{"compound": "Ge3Si13", "space_group": "Cm", "system": "neutral H interstitial, 32-atom cell", "method": "PBE", "calculated widest DOS gap near the Fermi level E_F [eV]": 0.334, "calculated energy gap between occupied and unoccupied states [eV]": 0.000}
{"compound": "ordered CdS0.5Se0.5", "space_group": "R3m, #160", "system": "neutral sulfur self-interstitial, periodic cell with 28 atoms", "method": "PBE+D3", "calculated widest DOS gap near the Fermi level E_F [eV]": 0.786, "calculated energy gap between occupied and unoccupied states [eV]": 0.786}
{"compound": "thallium palladium chloride (Tl2PdCl4)", "space_group": "P4/mmm, #123", "system": "cadmium replacing thallium, substituted fraction x = 1/8", "method": "PBE", "calculated widest DOS gap near the Fermi level E_F [eV]": 1.129, "calculated energy gap between occupied and unoccupied states [eV]": 0.000}
{"compound": "Ti2Pt2GeSi", "space_group": "P-4m2, #115", "system": "neutral platinum-on-germanium antisite, 48-atom supercell at -0.75% (001) epitaxial strain", "method": "LDA", "remark": "doubtful: the moment doesn't fit the electron count, so bands are partly filled on this k-mesh", "calculated widest DOS gap near the Fermi level E_F [eV]": 0.431, "calculated energy gap between occupied and unoccupied states [eV]": 0.000}
{"compound": "magnesium oxide (MgO)", "system": "neutral hydrogen at an interstitial site, periodic cell with 32 atoms", "observed": "undoped MgO (Fm-3m): band gap = 7.8 eV", "method": "HSE06", "remark": "doubtful", "calculated widest DOS gap near the Fermi level E_F [eV]": 2.797}
{"compound": "ordered W0.25Mo0.75Se2", "space_group": "Pmm2, #25", "system": "neutral tungsten-on-selenium antisite (site 4 of 4), periodic cell with 24 atoms", "method": "rev-vdW-DF2", "remark": "doubtful: the moment doesn't fit the electron count, so bands are partly filled on this k-mesh", "calculated widest DOS gap near the Fermi level E_F [eV]": 0.453, "calculated energy gap between occupied and unoccupied states [eV]": 0.000}
{"compound": "GeSi5", "space_group": "P-3m1, #164", "method": "B3LYP", "remark": "doubtful", "calculated widest DOS gap near the Fermi level E_F [eV]": 1.939, "calculated energy gap between occupied and unoccupied states [eV]": 1.939}
{"compound": "AsSbSe3", "space_group": "Pnma, #62", "system": "tin replacing antimony, substituted fraction x = 1/8", "method": "rVV10", "calculated widest DOS gap near the Fermi level E_F [eV]": 0.211, "calculated energy gap between occupied and unoccupied states [eV]": 0.000}
{"compound": "yttrium scandium gallium nitride (YScGa4N6)", "space_group": "Cm, #8", "system": "carbon replacing nitrogen (site 3 of 4), 16.7% C doping", "method": "PBE", "remark": "doubtful", "calculated widest DOS gap near the Fermi level E_F [eV]": 1.942}
{"compound": "beta-K2CO3", "system": "neutral missing oxygen atom (site 2 of 2), periodic cell with 36 atoms", "method": "r²SCAN", "calculated widest DOS gap near the Fermi level E_F [eV]": 3.248, "calculated energy gap between occupied and unoccupied states [eV]": 3.248}
{"compound": "magnesium gallium aluminum oxide (Mg2GaAl3O8)", "space_group": "R-3m, #166", "system": "neutral missing oxygen atom (next to 3 Al and 1 Mg), periodic cell with 28 atoms", "method": "HSE06@PBE", "calculated widest DOS gap near the Fermi level E_F [eV]": 3.111, "calculated energy gap between occupied and unoccupied states [eV]": 3.111}
{"compound": "ordered CsCl0.5Br0.5", "space_group": "P4/mmm, #123", "system": "at a (001) biaxial strain of +1.2%", "method": "HSE06@PBE", "calculated widest DOS gap near the Fermi level E_F [eV]": 5.947, "calculated energy gap between occupied and unoccupied states [eV]": 5.947}
{"compound": "Ge4OS3", "space_group": "Pm, #6", "method": "r²SCAN", "calculated widest DOS gap near the Fermi level E_F [eV]": 1.104, "calculated energy gap between occupied and unoccupied states [eV]": 1.104}
{"compound": "Cd3SeTe2", "space_group": "Pm, #6", "system": "neutral missing cadmium atom (site 6 of 6), periodic cell with 24 atoms", "method": "RPBE", "calculated widest DOS gap near the Fermi level E_F [eV]": 0.987, "calculated energy gap between occupied and unoccupied states [eV]": 0.000}
{"compound": "rock-salt RbH", "space_group": "Fm-3m", "observed": "optical gap = 4.91 eV (at an unstated temperature, by optical transmission)", "method": "PW91", "calculated widest DOS gap near the Fermi level E_F [eV]": 2.930, "calculated energy gap between occupied and unoccupied states [eV]": 2.930}
{"compound": "ordered Sc0.5In0.5N", "space_group": "P4/nmm, #129", "method": "mBJ", "calculated widest DOS gap near the Fermi level E_F [eV]": 1.442, "calculated energy gap between occupied and unoccupied states [eV]": 1.442}
{"compound": "SiGe", "space_group": "Pmc21", "observed": "Si0.5Ge0.5 (alloy, amorphous): optical gap = 1.43 eV (film, hydrogenated a-Si,Ge:H, about 50 at.% Ge, magnetron sputtered, Tauc plot)", "method": "HSE06@PBE", "calculated widest DOS gap near the Fermi level E_F [eV]": 1.122, "calculated energy gap between occupied and unoccupied states [eV]": 1.122}
{"compound": "Sc3InAlN5", "space_group": "R3m", "method": "PBE", "calculated widest DOS gap near the Fermi level E_F [eV]": 0.908, "calculated energy gap between occupied and unoccupied states [eV]": 0.908}
{"compound": "sphalerite (ZnS)", "system": "copper replacing zinc, 25% Cu doping", "observed": "undoped ZnS (zincblende, F-43m): band gap = 3.66 eV (300 K)", "method": "PBEsol", "remark": "doubtful: the cells may be in different spin or electronic states, so their differences needn't come from the stated change", "calculated widest DOS gap near the Fermi level E_F [eV]": 1.814}
{"compound": "Pb2ZrTiO6", "space_group": "Amm2", "system": "neutral Pb vacancy, 30-atom cell", "method": "PBEsol", "calculated widest DOS gap near the Fermi level E_F [eV]": 1.568, "calculated energy gap between occupied and unoccupied states [eV]": 0.860}
{"compound": "Li6VCl8", "space_group": "Fm-3m", "method": "r²SCAN", "calculated widest DOS gap near the Fermi level E_F [eV]": 2.842, "calculated energy gap between occupied and unoccupied states [eV]": 2.581}
{"compound": "indium gallium aluminum phosphide (InGaAl4P6)", "space_group": "C222, #21", "system": "neutral lithium at an interstitial site, periodic cell with 24 atoms", "method": "LDA", "calculated widest DOS gap near the Fermi level E_F [eV]": 1.416, "calculated energy gap between occupied and unoccupied states [eV]": 0.000}
{"compound": "ordered Sn0.2Si0.8C", "space_group": "Cm, #8", "system": "aluminum replacing tin, substituted fraction x = 1/5", "method": "r²SCAN", "calculated widest DOS gap near the Fermi level E_F [eV]": 1.269, "calculated energy gap between occupied and unoccupied states [eV]": 0.000}
{"compound": "Cd2Zn3S3Te2", "space_group": "R3m, #160", "method": "r2SCAN+D3(BJ)-ATM", "calculated widest DOS gap near the Fermi level E_F [eV]": 0.921, "calculated energy gap between occupied and unoccupied states [eV]": 0.921}